Simulation summary

When the (1 1 2) face of tetragonal PbTh in I4_1/amd is calculated with r²SCAN, the adsorption energy of intact NH3 (r²SCAN) is -0.98 eV. We ran r2SCAN+rVV10 on tetragonal Ag3Se4Sn in I-42m and found that its contribution of {001} to the surface area of the equilibrium crystal shape (ECS) is 13.8 %. When orthorhombic RbSe3Tl in Cmc2_1 is calculated with r2SCANh, the calculated E_g^dir is 1.36 eV, the calculated energy gap including spin-orbit interaction is 1.32 eV, the volumetric mass density is 5.41 g/cm3 and the energy relative to competing phases is 39 meV atom⁻¹. We ran r2SCAN+rVV10 on tetragonal In3La5 in I4/mcm and found that its shear modulus μ is 18 GPa and its Young's modulus is 46 GPa. We ran r2SCAN+rVV10 on rock salt tin(II) selenide in Fm-3m and found that its volume per atom is 26.7 A^3/atom. When it is measured, the volume is 27.27 Å³/atom (diffraction). When NpGaGe2 in P4/mmm is calculated with r²SCAN, the maximum on-site magnetic moment is 3.40 μ_B, the μ_0M is 0.00 T, the spin polarization ratio at the Fermi energy (absolute value) is 0.00 % and the FM stabilisation energy against the most favourable competing order is -129 meV per magnetic atom. We ran G₀W₀@r2SCAN (with r2SCAN's spin-orbit coupling added) on γ-gallium(II) selenide in R3m and found that its calculated G0W0+SOC direct band gap is 2.18 eV and its calculated difference between the direct and fundamental band gaps (G0W0+SOC) is 0.00 eV. When cubic Ba2MgO6Os in Fm-3m is calculated with a learned potential, on slabs that it relaxed and DFT didn't, the Wulff-averaged surface energy from slabs optimized by a machine learning interatomic potential without DFT relaxation is 1.234 J/m^2, the surface area share of the dominant form in the equilibrium morphology (slabs relaxed by ML potential, not DFT) is 55 %, the equilibrium crystal shape (ECS) flatness (slabs relaxed by ML potential, not DFT) is 1, the Wulff shape elongation (MLIP-relaxed slabs, no DFT relaxation) is 1 and the Wulff particle sphericity Ψ (surface slabs relaxed by a machine-learning force field, not DFT) is 0.96. When Mg2HgCdSe4 in I-42m is calculated with r2SCAN+rVV10, the volumetric mass density is 5.15 g/cm3, the energy relative to competing phases is 26 meV atom⁻¹ and the cohesive energy is 3.02 eV atom⁻¹. We ran r²SCAN on orthorhombic As2NiRb2 in Cmcm and found that its calculated E_gap is 0.47 eV. We ran the study of doping limits (r2SCAN, against HSE06's band edges) on CaPtO3 in Cmcm and found that its E_CBM − E_pin for n-type doping is 0.51 eV and its p-type Fermi level limit above E_v is -0.78 eV. When rhombohedral BaHgO2 in R-3m is calculated with r²SCAN, the volume per atom is 23.8 A^3/atom. In the lab, BaHgO2 (P6322) shows a volume of 20.59 Å³/atom (diffraction). When orthorhombic In4Te3 (tetraindium tritelluride) in Pnnm is calculated with G0W0 with spin-orbit coupling, the calculated E_gap is 0.55 eV. In the lab, In4Te3 (Pnnm) shows a band gap of 0.46 eV. We ran r2SCAN+U on tetragonal Ba2Cr2CsF11 in I4/mmm and found that its calculated E_g^dir is 4.15 eV. We ran r²SCAN on cubic ordered Mg0.25Cd0.75O in P-43m and found that its crystal elongation from the Wulff construction is 1, its flatness of the equilibrium crystal shape is 1, its weighted surface energy γ̄ (Wulff shape) is 1.04 J/m^2, its E_f of a 5 nm nanoparticle is -1.455 eV atom⁻¹ and its equilibrium crystal shape (ECS) sphericity Ψ is 0.909. We ran r²SCAN on the (0 1 0) face of orthorhombic sodium tantalum oxide in Pnma and found that its surface energy σ is 1.16 J/m^2. When Ca2Ni3 in Cmce is calculated with r²SCAN, the shear modulus μ is 34 GPa and the Young's modulus is 88 GPa. When the (0 0 1) face of orthorhombic CaInNSr in Cmcm is calculated with r²SCAN, the work function φ is 3.18 eV. When TbCuAs2 in P4/nmm is calculated with r²SCAN, the volumetric mass density is 8.25 g/cm3, the energy relative to competing phases is -38 meV atom⁻¹ and the total DOS at the Fermi energy is 0.21 per eV per atom. We ran r²SCAN on a neutral missing Na atom (VNa) in orthorhombic AuNaSn in Imm2 and found that its change in total supercell magnetisation on introducing a vacancy is 0.00 μ_B. We ran a search for hops corrected in HSE06 (with a learned potential, which alone relaxed some or all structures) on Nd2CoMnO6 in P21/c (ion: O, by: vacancy, directions: 3) (remark: here with no correction for the supercell's size) and found that its E_m(V_O) for 3D percolation (HSE06) is 1.07 eV. When orthorhombic Mo3Si3W2 in Ibam is calculated with GGA-PBEsol, the bulk modulus B is 269 GPa. When tetragonal BaBiCu2Sb in P4/nmm is calculated with r2SCAN+rVV10, the net spin moment is 0.00 μ_B/atom. We ran HSE06 on Co2Sn3Te3 in R-3 and found that its calculated E_gap is 1.07 eV. We ran an estimate of Ce³⁺'s light (r2SCAN+U ΔSCF and a learned potential's force constants) on orthorhombic Al4La2O9 in Pbam (remark: in a strongly distorted host) and found that its estimated ΔE_Stokes(Ce³⁺) is 0.31 eV and its estimated spectral width of each of the two luminescence bands of trivalent cerium at room temperature is 239 meV. When Na2MgBr2Cl2 in Cmmm is calculated with HSE06, the calculated E_g^dir is 5.97 eV. We ran HSEsol on cubic Ag7Br48Cs16Nd8Sn in Fm-3m (remark: 4f moments left out; the magnetic order is undecided) and found that its maximum on-site magnetic moment is 0.18 μ_B and its μ_0M is 0.00 T. We ran the study of a defect (r2SCAN, along one configuration coordinate) on Fe on Si's site in β-Si3N4 in P63/m and found that its full width at half-maximum (FWHM) of the defect-related PL band at room temperature is 0.60 eV and its defect electron-phonon coupling strength (Huang-Rhys S) is 5.0. When the (0 2 1) face of orthorhombic CoTi2Zr in Cmcm (slab: large) is calculated with the study of adsorption in BEEF-vdW (on RPBE's structures), the BEEF-vdW error estimate for E_ads(C) is 0.26 eV, the BEEF-vdW error estimate for E_ads(O) is 0.31 eV and the BEEF-vdW ensemble standard deviation of E_ads(C) − E_ads(O) is 0.43 eV. We ran r²SCAN on the (111) surface of α-Ta5Si3 in I4/mcm and found that its surface energy σ is 2.78 J/m^2. When tetragonal N5Ti8 in P-4m2 is calculated with r²SCAN, the volumetric mass density is 5.02 g/cm3, the energy relative to competing phases is 44 meV atom⁻¹, the cohesive energy is 6.31 eV atom⁻¹ and the total DOS at the Fermi energy is 0.49 per eV per atom. When monoclinic B2S4Sr in P2_1/c is calculated with r²SCAN, the volumetric mass density is 2.97 g/cm3, the energy relative to competing phases is -18 meV atom⁻¹ and the cohesive energy is 4.81 eV atom⁻¹.